r2SCAN+rVV10 gives a (110) film of PbSe (about 13 Å thick, with Sn for the outermost Pb) an EA of 4.23 eV. DFT-PBE gives the (11-20) surface of CuPt-ordered GaAlAs2 [R3m] (8.0 Å film) an EA of 4.12 eV. DFT-PBE gives an InN(1 1 0) slab [F4̄3m] (14.3 Å film) an EA of 4.88 eV. As measured, InN (P63mc) has an electron affinity of 5.8 eV. vdW-DF2 predicts that a sheet of Si3H (with Br for the outermost H) has an EA of 4.21 eV. HSE06@PBE gives a free-standing 2D crystal of BrIn [Cmcm] (3 layers) an EA of 3.01 eV. DFT-PBE predicts that a Ba₂O₄Sn(0 0 1) slab [I4/mmm] (20.2 Å film) has an EA of 1.39 eV. DFT-PBE gives a sheet of Ga3SeS2 an EA of 3.77 eV. DFT-PBEsol gives an AlAsGaN(112̄0) slab [P3m1] (7.2 Å film) an EA of 4.60 eV. DFT-PBEsol predicts that the (11-20) surface of MgSiAs2 [P3m1] (4.0 Å film) has an EA of 4.17 eV. DFT-PBEsol predicts that an ordered In₀.₇₅Ga₀.₂₅As(0 1 0) slab [Cm] (6.3 Å film) has an EA of 4.62 eV. DFT-PBEsol gives the (0001) surface of alpha-quartz SiO2 [P3221] (5.5 Å film) an EA of 4.74 eV. When SiO2 (phase not stated) is measured, the electron affinity is 0.9 eV. DFT-PBEsol gives a 2H-AlN(101̄0) slab (5.4 Å film) an EA of 3.32 eV. Experimentally, AlN (wurtzite, P63mc) has an electron affinity of 1.9 eV (298 K). DFT-PBE predicts that an ordered PbSe₀.₆Te₀.₄(1 1 0) slab [C2/m] (8.3 Å film) has an EA of 3.71 eV. HSE06@PBE predicts that a (112̄0) surface slab of InLiS₂ (about 8 Å thick (on the ordered crystal's own axes)) has an EA of 3.59 eV. DFT-HSE06 predicts that an ordered AlP₀.₅As₀.₅(112̄0) slab [P3m1] (5.9 Å film) has an EA of 4.27 eV. DFT-PBEsol gives the (11-20) surface of KScSTe [R3m] (8.1 Å film) an EA of 2.90 eV. r2SCAN+D3(BJ) predicts that a free-standing 2D crystal of AlCl₃ [C2/m] (1 layer) has an EA of 1.97 eV. LAK predicts that a β-NOTa(0 0 1) slab [P2₁/c] (10.1 Å film) has an EA of 4.92 eV. PBE+D3(BJ) predicts that a free-standing 2D crystal of ordered InSe₀.₅S₀.₅ [P3m1] (4 layers) (remark: doubtful) has an EA of 4.66 eV. rev-vdW-DF2 predicts that a free-standing 2D crystal of rucklidgeite (Bi₂PbTe₄) [R3̄m] (1 layer) has an EA of 4.57 eV. HSE06@PBE predicts that a GeN₂OSi(1 0 0) slab [P2₁] (4.8 Å film) has an EA of 3.88 eV. DFT-PBEsol gives a free-standing 2D crystal of Sb₂SnTe₄ an EA of 4.29 eV. PBE+D3(BJ) predicts that a free-standing 2D crystal of PtSe₈Sn₂Zr [P2/m] (1 layer) has an EA of 5.40 eV. DFT-PBE gives a BrCuHLi(112̄0) slab [R3m] (3.8 Å film) an EA of 2.34 eV. DFT-r2SCAN predicts that the (010) surface of In3GaP4 [Cm] (4.1 Å film) has an EA of 3.54 eV. WC gives a free-standing 2D crystal of MoSe₂ an EA of 3.81 eV. DFT-PBEsol gives an ordered Si₀.₅Sn₀.₅(101̄1) slab [R3̄m] (3.6 Å film, hydrogen-capped) an EA of 3.71 eV. DFT-PBEsol gives an anatase-type O₂Zr(1 1 0) slab (7.0 Å film) an EA of 2.50 eV. Experimentally, O2Zr (phase not stated) has an electron affinity of 2.5 eV. DFT-r2SCAN predicts that an ordered Mg₀.₂Cd₀.₂Zn₀.₆Se(1 0 0) slab [Imm2] (6.1 Å film) has an EA of 3.72 eV. DFT-r2SCAN predicts that the (0001) surface of alpha-quartz GeO2 [P3221] (15.2 Å film) has an EA of 4.45 eV. PBE0@PBE predicts that a hexagonal CdTe(112̄0) slab (6.9 Å film) has an EA of 3.13 eV. In the lab, CdTe (F-43m) shows an electron affinity of 4.28 eV. DFT (LDA) gives an AlAs₃GaIn₃N₂(0 1 0) slab [Cm] (5.8 Å film) an EA of 4.62 eV.